TiPtCu (space group Cmcm) / r2SCAN / V$_{zz}$ at the Pt nucleus 3.72 ×10²¹ V/m² / asymmetry parameter η of the Pt EFG tensor 0.41
CeFeSi (space group P4/nmm, tetragonal) / r2SCAN / hull distance 29 meV/atom
Rb$_2$CuV$_2$O$_4$(PO$_4$)$_2$ (space group P2$_1$/c, monoclinic) / r2SCAN / Rb RMS displacement per axis at 298 K 0.149 Å / Cu RMS displacement per axis at 298 K 0.092 Å / V RMS displacement per axis at 298 K 0.093 Å / P RMS displacement per axis at 298 K 0.084 Å / O RMS displacement per axis at 298 K 0.122 Å
Cu$_2$ZnGeSe$_2$S$_2$ (space group Fmm2, orthorhombic) / r2SCAN / root mean square displacement (RMSD) of Cu along the crystallographic a axis at 298 K 0.129 Å / √⟨u_b²⟩ of Cu at 298 K 0.117 Å / root-mean-square displacement of copper along the c axis at 298 K 0.122 Å / root mean square displacement (RMSD) of Zn along the crystallographic a axis at 298 K 0.109 Å / √⟨u_b²⟩ of Zn at 298 K 0.108 Å / root-mean-square displacement of zinc along the c axis at 298 K 0.112 Å
Au2SbAs (space group R-3m), 197Au Mössbauer spectrum / r2SCAN / quadrupole splitting (QS) at the Au site 0.17 mm/s / V$_{zz}$ at the Au nucleus 1.63 ×10²¹ V/m² / asymmetry parameter η of the Au EFG tensor 0.09
BiTeI (space group P21/m), Mn on Bi's site / r2SCAN+rVV10 with HSE06 band edges / (1+/0) thermodynamic transition level above the valence band edge 0.35 eV / (1+/0) thermodynamic transition level below the conduction band edge 1.38 eV
HfTi$_3$P$_2$ (space group I4mm, tetragonal), neutral Hf vacancy defect ($\mathrm{v_{Hf}}$), Hf-rich / r2SCAN (remark: ends as Ti on Hf's site beside a vacancy of Ti) / total moment difference (final − initial) 0.3 μ_B
Y2IrCuC (space group P4/mmm) / r2SCAN / V$_{zz}$ at the Ir nucleus -66.7 ×10²¹ V/m² / asymmetry parameter η of the Ir EFG tensor 0.00 / abs(C$_Q$) for Ir 1315 MHz / highest Ir NQR frequency 658 MHz
TaV$_4$Ga$_3$ (space group Immm, orthorhombic) / r2SCAN+SOC / orbital magnetic moment of tantalum with spins along [4 0 $\bar{1}$] 0.006 μ_B / orbital magnetic moment of tantalum with spins along the b axis -0.001 μ_B
La$_5$IrGe$_2$ (space group Pnma, orthorhombic) / r2SCAN / V$_{zz}$ at the Ir nucleus 36.0 ×10²¹ V/m² / asymmetry parameter η of the Ir EFG tensor 0.75 / abs(C$_Q$) for Ir 710 MHz / highest Ir NQR frequency 387 MHz
Y$_3$Pt$_2$Zn$_3$ (space group P$\bar{6}$2m, hexagonal) / r2SCAN / V$_{zz}$ at the Pt nucleus 31.6 ×10²¹ V/m² / asymmetry parameter η of the Pt EFG tensor 0.00
PdPtCuSn (space group I$\bar{4}$m2, tetragonal) / r2SCAN / V$_{zz}$ at the Pt nucleus 10.3 ×10²¹ V/m² / asymmetry parameter η of the Pt EFG tensor 0.00
Ti$_3$NiIr$_2$In$_2$Ga (space group Amm2, orthorhombic) / r2SCAN / V$_{zz}$ at the Ir nucleus 22.2 ×10²¹ V/m² / asymmetry parameter η of the Ir EFG tensor 0.38
Li$_3$Au$_4$Al (space group I4/mmm, tetragonal), Mössbauer signal from 197Au nuclei / r2SCAN / quadrupole splitting (QS) at the Au site 0.98 mm/s / V$_{zz}$ at the Au nucleus 9.08 ×10²¹ V/m² / asymmetry parameter η of the Au EFG tensor 0.32
Sr$_2$Au$_6$Si (space group Fm$\bar{3}$m, cubic), Mössbauer signal from 197Au nuclei / r2SCAN / quadrupole splitting (QS) at the Au site -1.88 mm/s / V$_{zz}$ at the Au nucleus -17.7 ×10²¹ V/m² / asymmetry parameter η of the Au EFG tensor 0.00
hexagonal CuScO$_2$ (11$\bar{2}$0)/tetragonal AlInP$_2$ (001) [zincblende (100)] interface / r2SCAN+rVV10 / W$_{sep}$ 1.88 J m⁻² / shortest nearest-neighbor distance across the interface 1.73 Å / interface dipole (ID) -1.80 eV
celsian-type BaAl$_2$Ge$_2$O$_8$, Tb substitutional on Ba ($\mathrm{Tb_{Ba}}$), in the growth that favours it most / r2SCAN with HSE06 band edges / formation energy E$_f$ of the defect with charge +1 for a Fermi level at the top of the valence band -1.46 eV
TmPt3 (space group Pm-3m) / PBE0 / formation energy -1.21 eV per atom [observed: formation enthalpy -364 kJ/mol (by direct synthesis calorimetry)]
Ba3SrS (space group Pm-3m) / r2SCAN+rVV10 / magnetic moment 0.00 Bohr magnetons per atom
NbIrSi (space group Pnma, orthorhombic) / r2SCAN / V$_{zz}$ at the Ir nucleus 4.49 ×10²¹ V/m² / asymmetry parameter η of the Ir EFG tensor 0.91
FeRhAl$_2$ (space group P4/mmm, tetragonal) / r2SCAN+SOC / local orbital moment on Fe for spin quantisation along the c axis 0.046 μ_B / iron orbital moment m$_{orb}$ for S ∥ a 0.044 μ_B
Sr6SbP3 (space group P21/m) / HSE06+SOC / Seebeck coefficient α (undoped, direction of maximum σ, T = 600 K) 224 μV K⁻¹ / thermoelectric power of the undoped crystal along its second-best conducting axis at 600 K -1141 μV K⁻¹ / intrinsic S at T = 600 K along the principal axis with the smallest σ -1131 μV K⁻¹
Hf$_2$AuC (space group Cmcm, orthorhombic) / r2SCAN / V$_{zz}$ at the Au nucleus 25.1 ×10²¹ V/m² / asymmetry parameter η of the Au EFG tensor 0.13 / abs(C$_Q$) for Au 331 MHz / highest Au NQR frequency 166 MHz
Cs$_2$PoBr$_6$ (space group Fm$\bar{3}$m, cubic) / r2SCAN+rVV10 and r2SCAN / Fröhlich coupling constant α for holes 5.39 / binding energy E$_{pol}$ of a hole polaron 84 meV
GdAu$_3$Al$_7$ (space group R$\bar{3}$c, rhombohedral) / r2SCAN / V$_{zz}$ at the Au nucleus -6.18 ×10²¹ V/m² / asymmetry parameter η of the Au EFG tensor 0.86
Rb3KAu2Sb2 (space group Pm), 197Au Mössbauer spectrum / r2SCAN+rVV10 / quadrupole splitting (QS) at the Au site -5.25 mm/s / V$_{zz}$ at the Au nucleus -49.5 ×10²¹ V/m² / asymmetry parameter η of the Au EFG tensor 0.04
Sr2ScTaS6 (space group P21/c), holes / r2SCAN+SOC (remark: The undoped crystal's own electrons and holes change the coefficient by 10 μV/K or more up to 10¹⁸ per cm³ at 900 K, and the second set's often at heavier doping and lower temperature too. Those values hang on the gap, and on giving electrons and holes the same relaxation time. r2SCAN usually makes a gap too narrow. HSE06 gives these bands a gap of 1.62 eV) / maximum S²σ/τ at 300 K 6.3 ×10¹⁰ W/(m K² s) / maximum S²σ/τ at 600 K 18 ×10¹⁰ W/(m K² s) / maximum S²σ/τ at 900 K 30 ×10¹⁰ W/(m K² s)
a-AlN–3C-SiC interface / r2SCAN (remark: a learned potential made the glass; this method failed its lab check) / density of the dielectric 2.978 g/cc / insulator's high-frequency relative permittivity ε$_∞$ 4.407
Ta3Ru5B2 (space group P4/mbm), holes / HSE06+SOC / S (900 K, doping 1e+21 cm⁻³) -8 μV K⁻¹
LaIrGe (space group P2$_1$3, cubic) / r2SCAN / abs(C$_Q$) for Ir 606 MHz / highest Ir NQR frequency 303 MHz
pyrope (Mg$_3$Al$_2$Si$_3$O$_{12}$), at 300 K / r2SCAN / median mean free path (MFP) of heat-conducting phonons 9.5 nm / thermal-conductivity-weighted median phonon group velocity 4.2 km/s / median relaxation time of heat-carrying phonons 2.2 ps
Th2Co2Au (space group Cmmm), 197Au Mössbauer spectrum / r2SCAN / quadrupole splitting (QS) at the Au site -4.51 mm/s / V$_{zz}$ at the Au nucleus -42.5 ×10²¹ V/m² / asymmetry parameter η of the Au EFG tensor 0.07